{"compound": "Pt2NiPdSi2", "space_group": "P-4m2", "method": "r²SCAN", "theoretical VBM–CBM gap [eV]": 0.0}
{"compound": "t-selenium", "system": "-2% (10-10) biaxial strain", "method": "r2SCAN+D4", "theoretical VBM–CBM gap [eV]": 1.2, "measured": "unstrained Se (hexagonal, P3121): band gap = 1.74 eV (300 K)"}
{"compound": "Pt3Ge2", "space_group": "P-3m1", "system": "on the lattice of Rh3Ge2", "method": "WC", "theoretical VBM–CBM gap [eV]": 0.0}
{"compound": "CaCdSn", "space_group": "P63mc", "system": "on the lattice of SrCdSn", "method": "vdW-DF-cx", "theoretical VBM–CBM gap [eV]": 0.0}
{"compound": "Ag2B2SeTe3", "space_group": "C2", "system": "+1.5% biaxial strain in the (001) plane", "method": "r2SCAN0", "theoretical VBM–CBM gap [eV]": 2.7}
{"compound": "In3AlP4", "space_group": "R3m", "method": "HISS", "theoretical VBM–CBM gap [eV]": 2.4, "measured": "In3AlP4 (alloy, P63mc): band gap = 2.05 eV (nanostructure, 300 K, cathodoluminescence)"}
{"compound": "Cu2AgAlS4", "space_group": "I-42m", "method": "r²SCAN", "theoretical VBM–CBM gap [eV]": 0.0}
{"compound": "BaMg2O3", "space_group": "Immm", "method": "optB88-vdW", "theoretical VBM–CBM gap [eV]": 3.3}
{"compound": "ZnAlAsSe", "space_group": "R3m", "system": "-1% (0001) biaxial strain", "method": "evGW0@PBEsol", "theoretical VBM–CBM gap [eV]": 2.6}
{"compound": "Cs2RuClBr5", "space_group": "I4mm", "method": "HSE06", "remark": "doubtful", "theoretical VBM–CBM gap [eV]": 1.6}
{"compound": "Ca2HgO2Cl2", "space_group": "C2/m", "method": "r2SCAN-L", "theoretical VBM–CBM gap [eV]": 3.3}
{"compound": "InGa5P3Sb3", "space_group": "P3m1", "system": "-2% (11-20) biaxial strain", "method": "r²SCAN", "theoretical VBM–CBM gap [eV]": 0.0}
{"compound": "KRhTe2", "space_group": "R-3m", "method": "HSE06", "theoretical VBM–CBM gap [eV]": 1.0}
{"compound": "BeHgCdTe3", "space_group": "Imm2", "system": "in the BeHgZnTe3 lattice", "method": "HSE06", "theoretical VBM–CBM gap [eV]": 1.6}
{"compound": "Cd4S3Se", "space_group": "I4/mmm", "system": "+2% uniaxial deformation along [100], cell otherwise fixed", "method": "HSE06", "theoretical VBM–CBM gap [eV]": 0.8}
{"compound": "Ir2Zn3", "space_group": "R-3m", "method": "HISS", "theoretical VBM–CBM gap [eV]": 0.0}